{"compound": "chromium ditelluride (CrTe2)", "space_group": "Pnnm", "system": "+1% biaxial strain parallel to (001), zero out-of-plane strain", "method": "OFR2", "remark": "not the ground state", "net magnetization [Bohr magnetons per atom]": 0.00, "expt.": "unstrained CrTe2 (P-3m1): saturation moment per atom 0.7 μB (magnetisation)"}
{"compound": "La4AgPdSn8", "space_group": "Cm", "method": "r2SCAN", "volume per atom [Å^3/atom]": 27.8}
{"compound": "Hf4VMoN4", "space_group": "Cm", "method": "PBEsol", "formation energy from the elements [eV/atom]": -1.42}
{"compound": "PbSnS3", "space_group": "P4/mbm", "method": "MACE-MPA-0 (machine-learned potential)", "shear modulus (VRH average) [GPa]": 15.91, "VRH-averaged elastic modulus E [GPa]": 43.56, "elastic tensor component C11 [GPa]": 67.25, "elastic tensor component C12 [GPa]": 59.28, "elastic tensor component C13 [GPa]": 36.65, "elastic tensor component C33 [GPa]": 98.88}
{"compound": "Ta3B4", "space_group": "Immm", "system": "shear strain of +1.5% between the [100] and [001] directions", "method": "PET-OMat-S (machine-learned potential)", "ΔE vs. the undeformed cell [meV/atom]": 1.477, "σ_shear [GPa]": 3.055}
{"compound": "Sn4HgSe2Te3", "space_group": "R3m", "method": "r2SCAN", "crystallographic density Dx [g/cm3]": 6.848, "⟨dNN⟩ [Å]": 3.021, "a-axis lattice constant [Å]": 4.393, "c lattice constant [Å]": 52.93, "Hg-site bond length averaged over the 6 nearest neighbours [Å]": 3.048}
{"compound": "Ta2In3", "space_group": "P4/m", "method": "MN15-L", "density of states N(E) averaged over approximately EF ± 0.2 eV [states/eV per atom]": 0.567}
{"compound": "Sc2GeO5", "space_group": "C2/c", "system": "+2% uniaxial strain along [010], other dimensions held", "method": "r2SCAN+rVV10", "calculated lowest direct bandgap [eV]": 4.815}
{"compound": "FeCoC", "space_group": "P2/m", "system": "moments alternating up-down-up-down", "method": "r2SCAN", "net magnetization [Bohr magnetons per atom]": 0.00}
{"compound": "Sr2AuSbO6", "space_group": "C2/m", "method": "PBEsol+D3(BJ)", "average electron effective mass [m0]": 3.79}
{"compound": "C13H11Br2N2Sb", "space_group": "Cm", "system": "biaxially strained by +2% in the (001) plane", "method": "PBEsol", "volume per atom [Å^3/atom]": 13.5, "expt.": "unstrained C13H11Br2N2Sb (Cm): volume 12.23 Å³/atom (120 K, diffraction)"}
{"compound": "hexagonal graphite (carbon)", "method": "mTASK", "calculated VBM–CBM gap [eV]": 0.00, "expt.": "band gap 0.0 eV (graphite, 0 K)"}